DFT results

| formula | space group | case | experimental value | theory | remark | result |
|---|---|---|---|---|---|---|
| NaNCO | R-3, No. 148 | in the AgNCO lattice | - | HSE06 | - | computed VBM–CBM gap 6.39 eV |
| zinc blende aluminum nitride | - | under uniaxial strain of -3% in the [110] direction | AlN (F-43m): smallest direct gap = 5.93 eV (film, spectroscopic ellipsometry) | GW (G0W0 from HSE06) | - | computed min. direct gap 6.429 eV |
| CsRb3C4N4 | Fmm2, No. 42 | - | - | N12 | - | volume 27.8 Å³ per atom |
| Ti4Al3 | P6/mmm | - | - | r2SCAN+SOC | - | volume 16.2 Å³ per atom |
| La2Sc3P4As | Imm2 | - | - | SevenNet-l3i5 (machine-learned potential) | - | formation energy per atom -1.43 eV/atom |
| open-framework silicon (Si24) | - | applied [010]–[001] shear of +3.38% | unstrained Si (diamond, Fd-3m): highest zone-centre phonon = 15.56 THz (Raman spectroscopy) | r²SCAN | without LO-TO splitting | highest Γ-point phonon frequency 534 cm^-1 |
| strontium scandium indium oxide (Sr2Sc3InO8) | Cm, No. 8 | +2.25% (100) biaxial strain | - | B3LYP | - | computed VBM–CBM gap 5.05 eV |
| Sc2SbAsO6 | R3m | - | - | HSE06 | - | cell length a 5.794 Å; lattice constant c 15.18 Å; density 4.320 g/cc; mean NN distance 1.923 Å; minimum first-shell coordination distance d_min of Sb 1.987 Å; maximum first-shell Sb–neighbour separation r_max 1.987 Å |
| CsSbSTe | R3m | - | - | LDA | - | volume 32.4 Å³ per atom |
| RbLi2BiBr5Cl | P1, No. 1 | - | - | PBEsol | - | G_H 6.51 GPa; VRH Young's modulus 16.68 GPa; highest zone-center phonon frequency of the computed cell 266.7 cm^-1; ΔE_mix vs. R-3 RbLi2BiCl6 and R-3 RbLi2BiBr6 0.267 meV atom⁻¹; VRH Poisson's ratio 0.282; v_L (polycrystal) 2.400 km s⁻¹ |
| W2Mo2SiGe7 | I4mm, No. 107 | - | - | r²SCAN | - | mean density of states in a window of roughly ±0.4 eV centred on E_F 0.198 states/eV per atom; highest zone-center phonon frequency of the computed cell 346.2 cm^-1; ΔE_mix vs. P4/mmm WMoGe4 and P4/mmm WMoSi4 13.29 meV atom⁻¹ |
| Rb2HfIBr5 | I4mm, No. 107 | applied [110]–[001] shear of +2.25% | - | HSE06 | - | computed min. direct gap 3.783 eV |
| titanium oxide (Ti6O) | P-31m, No. 162 | uniaxial strain ∥ [0001]: +3.6%, transverse dimensions constant | - | GFN1-xTB (tight binding) | - | lowest ω_opt(Γ) (< 0 if imaginary) 146.9 cm^-1 |
| Ca2TeBr2 | C2/m, No. 12 | - | - | optB88-vdW | - | highest zone-center phonon frequency of the computed cell 236.4 cm^-1 |
| LiAgBiAsO6 | R3 | - | - | MN15-L | doubtful: the gap is so narrow that the bands may be crossed or inverted | computed VBM–CBM gap 0.09 eV |
| Ag | Fm-3m | +0.75% biaxial strain in the (110) plane | unstrained Ag (Fm-3m): resistivity = 1.63 μΩ cm (293 K) | r²SCAN | - | intrinsic resistivity at 300 K 1.8 μΩ cm |
| barium magnesium arsenide (Ba3Mg2As4) | C2/m, No. 12 | - | - | SOGGA11-X | - | computed VBM–CBM gap 1.74 eV |
| Cu4S3O | I-42m, No. 121 | at 5 GPa | - | r²SCAN | - | cell length a 4.522 Å; lattice constant c 11.70 Å; density 5.087 g/cc; mean NN distance 2.074 Å; minimum first-shell coordination distance d_min of Cu 1.987 Å; maximum first-shell Cu–neighbour separation r_max 2.273 Å |
| zirconium titanium tin sulfide (ZrTi2SnS8) | P2/m, No. 10 | -0.75% (001) biaxial strain | - | rVV10 | - | lowest ω_opt(Γ) (< 0 if imaginary) -99.02 cm^-1 |
| LiAlS2 | R-3m | - | - | RPA@r2SCAN | - | formation energy per atom -1.37 eV/atom |
| intermetallic Ni2AuCu | Cmmm, No. 65 | - | - | r²SCAN | - | formation energy per atom 0.14 eV/atom |
| cubic Laves phase ZrCo2 | - | under uniaxial strain of -1.6% in the [001] direction | - | r²SCAN | - | c-axis resistivity–mean free path product 8.562 10⁻¹⁶ Ω m²; total energy per atom referenced to zero strain 2.308 meV atom⁻¹; uniaxial stress (+ tensile, − compressive) -3.452 GPa |
| GaAlN2 | Pmmn | at 2 GPa | - | HSE06 | - | computed VBM–CBM gap 3.58 eV |
| MgSbO3 | R-3, No. 148 | - | - | r²SCAN | without LO-TO splitting | highest Γ-point phonon frequency 671 cm^-1 |
| MgSnO3 | R32 | - | - | B3PW91 | - | computed min. direct gap 4.401 eV |
| Ga4AlSbAs4 | R3m | - | - | HSE06 | - | volume 24.1 Å³ per atom |
| KICl2 (potassium dichloroiodate(I)) | P63/mmc, No. 194 | - | - | r²SCAN | without LO-TO splitting | highest Γ-point phonon frequency 281 cm^-1 |
| Sc8Si5C | I-4, No. 82 | - | - | r²SCAN | - | mean density of states in a window of roughly ±0.4 eV centred on E_F 0.416 states/eV per atom; highest zone-center phonon frequency of the computed cell 417.1 cm^-1 |
| rubidium potassium indium bromide (Rb2KInBr4) | P2/m, No. 10 | - | - | TASK | - | computed VBM–CBM gap 4.94 eV |
| SrZnGa2O5 | C2 | - | - | MVS | - | effective mass of electrons 0.29 m_e |
| intermetallic NbCo3 | Fmmm, No. 69 | - | - | r²SCAN | - | mean density of states in a window of roughly ±0.4 eV centred on E_F 0.872 states/eV per atom; spin polarization near the Fermi level -62.08 %; largest atomic spin magnetic moment 1.274 μ_B |
| intermetallic Ni2CuPb | I4/mmm, No. 139 | - | - | PBEsol | without LO-TO splitting | highest Γ-point phonon frequency 218 cm^-1 |